Simulation summary

| compound | space group | case | method | remark | result | experimental value |
|---|---|---|---|---|---|---|
| brizziite (NaSbO₃) | - | (112̄0) face, t_film = 10.7 Å | CHGNet 0.3.0 (machine-learned potential) | - | surface energy σ 0.83 J m-2 | - |
| SnSi₂Ge₃(1 0 0) surface | I4̄m2, tetragonal | 4.1 Å layer with hydrogen surface passivation | DFT-r2SCAN | - | calculated Eg^dir 1.662 eV | - |
| Ge₃Si₅ | Pmm2, orthorhombic | P_Ge center (site 2 of 2), doped at 1 in 12, biaxially strained by +1.5% in the (001) plane | GFN1-xTB (tight binding) | - | calculated largest Eg near the Fermi energy 0.207 eV; calculated electronic gap between occupied and empty levels 0.000 eV | - |
| Hf2ZrSnSi4O16 | P-4m2 | - | SevenNet-0 (machine-learned potential) | - | cell volume per atom 11.1 Å³/atom | - |
| YScN2 | P4/mmm | (110) surface, 9.5 Å film | DFT-PBE | - | ionization energy 3.15 eV | - |
| NiCu₂Al | F4̄3m, cubic | - | EAM (force field) | - | bulk elastic modulus 110 GPa | - |
| InGaAlSbAs₂ | C2, monoclinic | - | PBEsol+D3(BJ) | doubtful: it includes the strain energy of another functional's geometry | mixing energy relative to InGaAlSb₃ and InGaAlAs₃ in the Imm2 structure 8.456 meV per atom | - |
| B₂NP(112̄0) surface | P3m1, trigonal | t_film = 8.6 Å | revPBE | - | ionization energy 4.53 eV | - |
| In2SeS | P63mc | sheet, 2 layers | HSE06@PBE | doubtful | ionization energy 6.49 eV | - |
| ZrTiO₄(0 0 1) surface | C2/m, monoclinic | t_film = 7.2 Å | DFT-PBEsol | - | nearest-neighbor distance averaged over all atoms 1.925 Å; z_max − z_min of the slab's atomic positions 7.184 Å; minimum interatomic distance 1.850 Å | - |
| Hf₂TiCo₃Ge₂Si | Pm, monoclinic | - | DFT-PBE | doubtful: it includes the strain energy of another functional's geometry | mixing energy relative to Ti₃Co₃Ge₂Si and Hf₃Co₃Ge₂Si in the P3 structure -1.431 meV per atom | - |
| HfS₃ | P2₁/m, monoclinic | two-dimensional (2D) nanosheet, 2 ML | HSE06@PBE | - | calculated Eg^dir 2.067 eV | HfS3 (monoclinic ZrSe3-type, P21/m): smallest direct gap = 2.3 eV (nanostructure, UV-vis-NIR absorption) |